Ti3Ta2Ga2C4 (space group R-3m), compare: mixture / PBE / volume in PBE: 12.80 Å³ per atom / formation energy in PBE: -0.695 eV per atom
AcAlO3 (space group Pm-3m), compare: mixture / PBE / volume in PBE: 11.74 Å³ per atom / formation energy in PBE: -3.246 eV per atom
Na4BaO3 (space group R-3), compare: mixture / PBE / volume in PBE: 16.52 Å³ per atom / formation energy in PBE: -1.480 eV per atom
KRhP (space group P4/nmm), compare: mixture / PBE / volume in PBE: 27.31 Å³ per atom / formation energy in PBE: -0.647 eV per atom
C54 titanium digermanide, compare: elements / PBE / volume in PBE: 16.16 Å³ per atom / formation energy in PBE: -0.422 eV per atom; vs expt.: volume 15.97 Å³/atom (diffraction)
L21 Cu2ZrAl, compare: elements / PBE / volume in PBE: 15.26 Å³ per atom / formation energy in PBE: -0.367 eV per atom
ditellurium iodide (space group P4/nmm), compare: structure / PBE / volume in PBE: 39.93 Å³ per atom / formation energy in PBE: -0.011 eV per atom; vs expt.: Te2I (Pnma): volume 35.98 Å³/atom (diffraction)